compound	symmetry	functional	compression modulus [GPa]	experiment
Ag2Y	P6/mmm	DFT (PBEsol)	77	-
NiPd2PtSi4	Pm	PET-OMat-S (machine-learned potential)	153	-
beta-MoSi2	-	DFT (r2SCAN)	222	MoSi2 (tetragonal, I4/mmm): bulk modulus 188.7 GPa (298 K, sample density 5.966 g/cm3, about 95% dense)
C2PbSi	P6_3mc	PET-MAD-S 1.6 (machine-learned potential)	134	-
Cd4Te3Se	P-43m	DFT (LDA)	49	-
Co4FePt3	I4/mmm	PET-OMat-S (machine-learned potential)	152	-
Au3Li	Pm-3m	DFT (PBEsol)	128	-
zinc-blende InP	F-43m	PET-OMAD-S+D3(BJ) (machine-learned potential)	71	bulk modulus 71.1 GPa